{"formula": "Cu3AsSe4", "sg": "I-42m", "xc": "r2SCAN meta-GGA", "Pugh's ratio B/G": 2.60, "longitudinal sound velocity [km s⁻¹]": 4.29, "transverse speed of sound [km s⁻¹]": 2.16, "mean sound speed [km s⁻¹]": 2.42, "Debye characteristic temperature [K]": 260, "minimum lattice thermal conductivity [W/(m K)]": 0.62, "experiment": "longitudinal speed of sound = 3.5 km/s (298 K, ultrasound), transverse speed of sound = 2.1 km/s (298 K, ultrasound), Debye temperature = 169 K (300 K)"}
{"formula": "GaCuFe2", "sg": "I4/mmm", "xc": "r2SCAN meta-GGA", "remark": "metallic, and in good metals electrons carry most of the heat", "Pugh's ratio B/G": 2.99, "longitudinal sound velocity [km s⁻¹]": 5.20, "transverse speed of sound [km s⁻¹]": 2.50, "mean sound speed [km s⁻¹]": 2.81, "Debye characteristic temperature [K]": 364, "minimum lattice thermal conductivity [W/(m K)]": 1.1}
{"formula": "PdLaF6", "sg": "P-1", "xc": "r2SCAN meta-GGA", "Pugh's ratio B/G": 1.91, "longitudinal sound velocity [km s⁻¹]": 3.88, "transverse speed of sound [km s⁻¹]": 2.16, "mean sound speed [km s⁻¹]": 2.40, "Debye characteristic temperature [K]": 300, "minimum lattice thermal conductivity [W/(m K)]": 0.80}
{"formula": "inverse spinel nickel gallate", "sg": "Imma", "xc": "r2SCAN+U", "Pugh's ratio B/G": 2.26, "longitudinal sound velocity [km s⁻¹]": 7.39, "transverse speed of sound [km s⁻¹]": 3.90, "mean sound speed [km s⁻¹]": 4.36, "Debye characteristic temperature [K]": 600, "minimum lattice thermal conductivity [W/(m K)]": 1.8}
{"formula": "Y3ZrAl8", "sg": "R3m", "xc": "r2SCAN meta-GGA", "remark": "metallic, and in good metals electrons carry most of the heat", "Pugh's ratio B/G": 1.20, "longitudinal sound velocity [km s⁻¹]": 6.95, "transverse speed of sound [km s⁻¹]": 4.37, "mean sound speed [km s⁻¹]": 4.81, "Debye characteristic temperature [K]": 532, "minimum lattice thermal conductivity [W/(m K)]": 1.2}
{"formula": "CH10Cl3MnNO2", "sg": "P21/c", "xc": "r2SCAN+U+rVV10", "Pugh's ratio B/G": 2.29, "longitudinal sound velocity [km s⁻¹]": 4.09, "transverse speed of sound [km s⁻¹]": 2.15, "mean sound speed [km s⁻¹]": 2.40, "Debye characteristic temperature [K]": 322, "minimum lattice thermal conductivity [W/(m K)]": 0.95}
{"formula": "rhombohedral samarium iron nitride", "xc": "r2SCAN meta-GGA", "remark": "metallic, and in good metals electrons carry most of the heat", "Pugh's ratio B/G": 1.77, "longitudinal sound velocity [km s⁻¹]": 5.92, "transverse speed of sound [km s⁻¹]": 3.36, "mean sound speed [km s⁻¹]": 3.73, "Debye characteristic temperature [K]": 477, "minimum lattice thermal conductivity [W/(m K)]": 1.3}
{"formula": "La2ScRhPd2Sn3", "sg": "Amm2", "xc": "r2SCAN meta-GGA", "remark": "metallic, and in good metals electrons carry most of the heat", "Pugh's ratio B/G": 2.61, "longitudinal sound velocity [km s⁻¹]": 4.22, "transverse speed of sound [km s⁻¹]": 2.12, "mean sound speed [km s⁻¹]": 2.38, "Debye characteristic temperature [K]": 251, "minimum lattice thermal conductivity [W/(m K)]": 0.59}
{"formula": "Mo3W2V3", "sg": "Immm", "xc": "r2SCAN meta-GGA", "remark": "metallic, and in good metals electrons carry most of the heat", "Pugh's ratio B/G": 2.66, "longitudinal sound velocity [km s⁻¹]": 5.82, "transverse speed of sound [km s⁻¹]": 2.92, "mean sound speed [km s⁻¹]": 3.27, "Debye characteristic temperature [K]": 397, "minimum lattice thermal conductivity [W/(m K)]": 1.1}
{"formula": "AlInRh4Fe2", "sg": "P4/mmm", "xc": "r2SCAN meta-GGA", "remark": "metallic, and in good metals electrons carry most of the heat", "Pugh's ratio B/G": 2.21, "longitudinal sound velocity [km s⁻¹]": 5.76, "transverse speed of sound [km s⁻¹]": 3.06, "mean sound speed [km s⁻¹]": 3.42, "Debye characteristic temperature [K]": 421, "minimum lattice thermal conductivity [W/(m K)]": 1.1}
{"formula": "K2BeTe2", "sg": "Ibam", "xc": "r2SCAN+rVV10", "Pugh's ratio B/G": 2.08, "longitudinal sound velocity [km s⁻¹]": 3.24, "transverse speed of sound [km s⁻¹]": 1.75, "mean sound speed [km s⁻¹]": 1.95, "Debye characteristic temperature [K]": 183, "minimum lattice thermal conductivity [W/(m K)]": 0.37}
{"formula": "Sc6PdSn2", "sg": "P-62m", "xc": "r2SCAN meta-GGA", "remark": "metallic, and in good metals electrons carry most of the heat", "Pugh's ratio B/G": 2.19, "longitudinal sound velocity [km s⁻¹]": 4.98, "transverse speed of sound [km s⁻¹]": 2.65, "mean sound speed [km s⁻¹]": 2.96, "Debye characteristic temperature [K]": 312, "minimum lattice thermal conductivity [W/(m K)]": 0.71}
{"formula": "V4FeNiO12", "sg": "C2", "xc": "r2SCAN+U", "Pugh's ratio B/G": 2.26, "longitudinal sound velocity [km s⁻¹]": 5.49, "transverse speed of sound [km s⁻¹]": 2.89, "mean sound speed [km s⁻¹]": 3.24, "Debye characteristic temperature [K]": 406, "minimum lattice thermal conductivity [W/(m K)]": 1.1}
{"formula": "α-rubidium oxalate", "xc": "r2SCAN meta-GGA", "Pugh's ratio B/G": 2.31, "longitudinal sound velocity [km s⁻¹]": 3.58, "transverse speed of sound [km s⁻¹]": 1.87, "mean sound speed [km s⁻¹]": 2.10, "Debye characteristic temperature [K]": 244, "minimum lattice thermal conductivity [W/(m K)]": 0.62}
{"formula": "CsCN5", "sg": "P21/c", "xc": "r2SCAN meta-GGA", "Pugh's ratio B/G": 2.83, "longitudinal sound velocity [km s⁻¹]": 3.08, "transverse speed of sound [km s⁻¹]": 1.51, "mean sound speed [km s⁻¹]": 1.70, "Debye characteristic temperature [K]": 199, "minimum lattice thermal conductivity [W/(m K)]": 0.53}
{"formula": "orthorhombic AlPdHo", "xc": "r2SCAN meta-GGA", "remark": "metallic, and in good metals electrons carry most of the heat", "Pugh's ratio B/G": 2.98, "longitudinal sound velocity [km s⁻¹]": 4.27, "transverse speed of sound [km s⁻¹]": 2.06, "mean sound speed [km s⁻¹]": 2.31, "Debye characteristic temperature [K]": 256, "minimum lattice thermal conductivity [W/(m K)]": 0.65}
{"formula": "GaPr", "sg": "Cmcm", "xc": "r2SCAN meta-GGA", "remark": "metallic, and in good metals electrons carry most of the heat", "Pugh's ratio B/G": 1.99, "longitudinal sound velocity [km s⁻¹]": 3.80, "transverse speed of sound [km s⁻¹]": 2.08, "mean sound speed [km s⁻¹]": 2.32, "Debye characteristic temperature [K]": 230, "minimum lattice thermal conductivity [W/(m K)]": 0.49}
{"formula": "KTe2F9", "sg": "P-1", "xc": "r2SCAN+rVV10", "Pugh's ratio B/G": 2.15, "longitudinal sound velocity [km s⁻¹]": 3.10, "transverse speed of sound [km s⁻¹]": 1.66, "mean sound speed [km s⁻¹]": 1.86, "Debye characteristic temperature [K]": 223, "minimum lattice thermal conductivity [W/(m K)]": 0.58}
{"formula": "Pd3Pt3In2", "sg": "Pmmm", "xc": "r2SCAN meta-GGA", "remark": "metallic, and in good metals electrons carry most of the heat", "Pugh's ratio B/G": 3.64, "longitudinal sound velocity [km s⁻¹]": 4.19, "transverse speed of sound [km s⁻¹]": 1.88, "mean sound speed [km s⁻¹]": 2.12, "Debye characteristic temperature [K]": 250, "minimum lattice thermal conductivity [W/(m K)]": 0.69}
{"formula": "Zn2GeTe4", "sg": "I-42m", "xc": "r2SCAN+rVV10", "Pugh's ratio B/G": 1.73, "longitudinal sound velocity [km s⁻¹]": 3.31, "transverse speed of sound [km s⁻¹]": 1.89, "mean sound speed [km s⁻¹]": 2.10, "Debye characteristic temperature [K]": 201, "minimum lattice thermal conductivity [W/(m K)]": 0.41}
{"formula": "Al2Pt7Sr3", "sg": "R-3m", "xc": "r2SCAN meta-GGA", "remark": "metallic, and in good metals electrons carry most of the heat", "Pugh's ratio B/G": 2.25, "longitudinal sound velocity [km s⁻¹]": 4.06, "transverse speed of sound [km s⁻¹]": 2.15, "mean sound speed [km s⁻¹]": 2.40, "Debye characteristic temperature [K]": 267, "minimum lattice thermal conductivity [W/(m K)]": 0.65}
{"formula": "KU2(PO4)3", "sg": "R-3c", "xc": "r2SCAN+U", "Pugh's ratio B/G": 2.73, "longitudinal sound velocity [km s⁻¹]": 5.16, "transverse speed of sound [km s⁻¹]": 2.56, "mean sound speed [km s⁻¹]": 2.87, "Debye characteristic temperature [K]": 333, "minimum lattice thermal conductivity [W/(m K)]": 0.87}
{"formula": "monoclinic Co2NiSe4", "sg": "C2/m", "xc": "r2SCAN meta-GGA", "remark": "metallic, and in good metals electrons carry most of the heat", "Pugh's ratio B/G": 1.72, "longitudinal sound velocity [km s⁻¹]": 4.52, "transverse speed of sound [km s⁻¹]": 2.59, "mean sound speed [km s⁻¹]": 2.88, "Debye characteristic temperature [K]": 335, "minimum lattice thermal conductivity [W/(m K)]": 0.83}
{"formula": "In2Cu5Ni", "sg": "P4/mmm", "xc": "r2SCAN meta-GGA", "remark": "metallic, and in good metals electrons carry most of the heat", "Pugh's ratio B/G": 4.50, "longitudinal sound velocity [km s⁻¹]": 4.35, "transverse speed of sound [km s⁻¹]": 1.80, "mean sound speed [km s⁻¹]": 2.04, "Debye characteristic temperature [K]": 254, "minimum lattice thermal conductivity [W/(m K)]": 0.78}
{"formula": "Ga3In8Sr3", "sg": "Immm", "xc": "r2SCAN meta-GGA", "remark": "metallic, and in good metals electrons carry most of the heat", "Pugh's ratio B/G": 2.37, "longitudinal sound velocity [km s⁻¹]": 3.26, "transverse speed of sound [km s⁻¹]": 1.69, "mean sound speed [km s⁻¹]": 1.89, "Debye characteristic temperature [K]": 189, "minimum lattice thermal conductivity [W/(m K)]": 0.41}
{"formula": "magnesium sulfide", "sg": "R3m", "xc": "r2SCAN meta-GGA", "Pugh's ratio B/G": 2.84, "longitudinal sound velocity [km s⁻¹]": 6.53, "transverse speed of sound [km s⁻¹]": 3.20, "mean sound speed [km s⁻¹]": 3.59, "Debye characteristic temperature [K]": 377, "minimum lattice thermal conductivity [W/(m K)]": 0.90}
{"formula": "Ag3Y", "sg": "Pmmn", "xc": "r2SCAN meta-GGA", "remark": "metallic, and in good metals electrons carry most of the heat", "Pugh's ratio B/G": 3.34, "longitudinal sound velocity [km s⁻¹]": 3.74, "transverse speed of sound [km s⁻¹]": 1.73, "mean sound speed [km s⁻¹]": 1.95, "Debye characteristic temperature [K]": 213, "minimum lattice thermal conductivity [W/(m K)]": 0.54}
{"formula": "BiAg5O4", "sg": "P21/c", "xc": "r2SCAN meta-GGA", "Pugh's ratio B/G": 4.63, "longitudinal sound velocity [km s⁻¹]": 3.08, "transverse speed of sound [km s⁻¹]": 1.26, "mean sound speed [km s⁻¹]": 1.43, "Debye characteristic temperature [K]": 167, "minimum lattice thermal conductivity [W/(m K)]": 0.48}
{"formula": "AgCeP4O12", "sg": "P21/c", "xc": "r2SCAN+U", "Pugh's ratio B/G": 1.72, "longitudinal sound velocity [km s⁻¹]": 4.83, "transverse speed of sound [km s⁻¹]": 2.76, "mean sound speed [km s⁻¹]": 3.07, "Debye characteristic temperature [K]": 384, "minimum lattice thermal conductivity [W/(m K)]": 1.0}
{"formula": "Ga2Cu2Sc", "sg": "Immm", "xc": "r2SCAN meta-GGA", "remark": "metallic, and in good metals electrons carry most of the heat", "Pugh's ratio B/G": 1.92, "longitudinal sound velocity [km s⁻¹]": 5.16, "transverse speed of sound [km s⁻¹]": 2.86, "mean sound speed [km s⁻¹]": 3.19, "Debye characteristic temperature [K]": 383, "minimum lattice thermal conductivity [W/(m K)]": 0.99}
{"formula": "Ni2NbZrGe4", "sg": "P4mm", "xc": "r2SCAN meta-GGA", "remark": "metallic, and in good metals electrons carry most of the heat", "Pugh's ratio B/G": 1.59, "longitudinal sound velocity [km s⁻¹]": 5.84, "transverse speed of sound [km s⁻¹]": 3.42, "mean sound speed [km s⁻¹]": 3.79, "Debye characteristic temperature [K]": 453, "minimum lattice thermal conductivity [W/(m K)]": 1.1}
{"formula": "silver indium selenide", "sg": "R3m", "xc": "r2SCAN+rVV10", "Pugh's ratio B/G": 5.98, "longitudinal sound velocity [km s⁻¹]": 3.29, "transverse speed of sound [km s⁻¹]": 1.22, "mean sound speed [km s⁻¹]": 1.38, "Debye characteristic temperature [K]": 136, "minimum lattice thermal conductivity [W/(m K)]": 0.35, "experiment": "AgInSe2 (I-42d): longitudinal speed of sound = 3.3 km/s (by ultrasonic resonance interference, on a polycrystal), mean speed of sound = 1.707 km/s (polycrystal); AgInSe2 (chalcopyrite, I-42d): Debye temperature = 138 K (single crystal); AgInSe2 (tetragonal chalcopyrite, I-42d): transverse speed of sound = 1.515 km/s (ceramic, ultrasonic resonance interference)"}